ZrNi2Si2 (I4/mmm), +1.2% biaxial strain in the (001) plane
functional: SevenNet-l3i5 (machine-learned potential)
atomic volume: 14 Å³ per atom
experiment: unstrained ZrNi2Si2 (I4/mmm): volume = 13.61 Å³/atom (diffraction)

Rb2PdP2 (Cmcm)
functional: MACE-MPA-0 (machine-learned potential)
atomic volume: 30 Å³ per atom

Pt2RhZn (Pmm2)
functional: GGA-PBEsol
atomic volume: 14 Å³ per atom

Hf2ZrTi3N6 (C2/m)
functional: MS1
atomic volume: 11 Å³ per atom

Al6AsPS4 (C2/m)
functional: SOGGA11
atomic volume: 17 Å³ per atom

Ga5Al2P3Sb4 (R3m), 1.5 GPa
functional: GGA-PBEsol
atomic volume: 24 Å³ per atom

In2Cu (C2/c)
functional: GGA-PBEsol
atomic volume: 20 Å³ per atom

RuCuAl4 (R-3m)
functional: r²SCAN
atomic volume: 16 Å³ per atom